We ran GGA-PBE on Rb<sub>2</sub>PtC<sub>2</sub> (rubidium platinum carbide) [P-3m1] and found that its atomic volume is 27.2 A^3/atom. Experimentally, it has a volume of 26.08 Å³/atom (diffraction).
We ran DFT-LDA on Hf<sub>3</sub>N<sub>4</sub> (hafnium nitride) [Fd-3m] and found that its electron effective mass m* is 0.25 m₀.
We ran AM05 on YTaO<sub>4</sub> (yttrium tantalum oxide) [P-4m2] (remark: doubtful) and found that its directional harmonic mean hole mass ⟨1/m<sub>h</sub>*⟩⁻¹ is 1.360 m₀.
We ran GGA-PBEsol on CsCl-type AgLa [Pm-3m] and found that its DOS within ~0.2 eV of E<sub>F</sub> is 1.060 states/eV per atom and its mean Fermi velocity ⟨v<sub>F</sub>⟩ is 4.676 10⁵ m/s.
We ran GGA-PBE on Mg<sub>3</sub>Zn<sub>3</sub>SSe<sub>5</sub> [P3m1] (on the lattice of Cd3Zn3SSe5) and found that its electron effective mass m* is 0.16 m₀.
When Fe<sub>2</sub>TiO<sub>5</sub> (iron titanium oxide) [Cmcm] is calculated with PBE+U, the heat of formation is -2.36 eV per atom. When it is measured, the formation enthalpy is -1753.5 kJ/mol (pseudobrookite, 298 K).
When LiGaS<sub>2</sub> (lithium gallium sulfide) [P-4m2] is calculated with DFT-LDA (remark: doubtful: it includes the strain energy of another functional's geometry), the relative energy vs. Pmn21 ordering is -77.25 meV atom⁻¹.
We ran DFT-LDA on 4H-Ge and found that its atomic volume is 22.7 A^3/atom. Experiment gives Ge (Fd-3m) a volume of 22.64 Å³/atom (298 K, diffraction).
When ottemannite Sn<sub>2</sub>S<sub>3</sub> [Pnma] (+0.75% shear strain between [010] and [001]) is calculated with HSE, the computed min. direct gap is 1.165 eV.
We ran HSE06@PBE on ordered LiTa<sub>0.5</sub>Nb<sub>0.5</sub>O<sub>3</sub> [R-3] and found that its computed bandgap energy is 4.82 eV.
We ran r²SCAN+rVV10 on TiCrCN [R3m] (remark: not the ground state; doubtful: it includes the strain energy of another functional's geometry) and found that its heat of formation is -0.98 eV per atom.
When HgNiP2O7 [C2/c] is calculated with PBE+U, the heat of formation is -2.08 eV per atom.
When Gd2OSe2 [Pnma] is calculated with GGA-PBEsol, the highest spin magnetic moment among all atomic sites is 6.777 μB.
We ran GGA-PBE on CdHgSeTe [P3m1] and found that its atomic volume is 33.4 A^3/atom.
When ordered TiSi<sub>0.5</sub>Ge<sub>0.5</sub> [Pmmm] (-1.2% biaxial strain in the (100) plane) is calculated with GGA-PBE, the atomic volume is 15.2 A^3/atom.
When Mg<sub>2</sub>Ti<sub>3</sub>O<sub>8</sub> (magnesium titanium oxide) [P6<sub>3</sub>mc] (+1.5% uniaxial strain along [0001]) is calculated with GGA-PBEsol, the computed min. direct gap is 2.824 eV.
When HfZrSi2O8 [C222] is calculated with SCAN (remark: doubtful: it includes the strain energy of another functional's geometry), the heat of formation is -3.20 eV per atom.
We ran WC on ordered In<sub>0.5</sub>Ga<sub>1.5</sub>O<sub>3</sub> [R3] (-1.5% biaxial strain in the (0001) plane) and found that its electron effective mass m* is 0.23 m₀.
We ran GGA-PBEsol on pyrite-type PtAs<sub>2</sub> (remark: doubtful: the gap is so narrow that the bands may be inverted) and found that its electron effective mass m* is 0.12 m₀.
We ran r²SCAN on Zr<sub>6</sub>FeTeS [P-6] and found that its atomic volume is 19.7 A^3/atom.
We ran rev-vdW-DF2 on alpha-Ti [P63/mmc] (-0.8% biaxial strain in the (10-10) plane) and found that its computed bandgap energy is 0.00 eV. As measured, unstrained Ti (P63/mmc) has a band gap of 0 eV (a metal, no gap).
We ran GGA-PBEsol on Co<sub>3</sub>NiSiSn [P3m1] and found that its DOS within ~0.2 eV of E<sub>F</sub> is 1.035 states/eV per atom, its spin polarization P close to the Fermi level is -32.21 % and its highest spin magnetic moment among all atomic sites is 0.631 μB.
We ran PBE+D3(BJ) on ordered Ga<sub>0.5</sub>Al<sub>0.5</sub>As<sub>0.5</sub>Sb<sub>0.5</sub> [R3m] (remark: without LO-TO splitting) and found that its highest Γ-point phonon frequency is 327 cm-1.
We ran MACE-MPA-0+D3(BJ) (machine-learned potential) on GaInO<sub>3</sub> (gallium indium oxide) [R32] (-0.75% uniaxial strain along [0001]) and found that its atomic volume is 11.3 A^3/atom. When unstrained GaInO3 (P63/mmc) is measured, the volume is 11.42 Å³/atom (diffraction).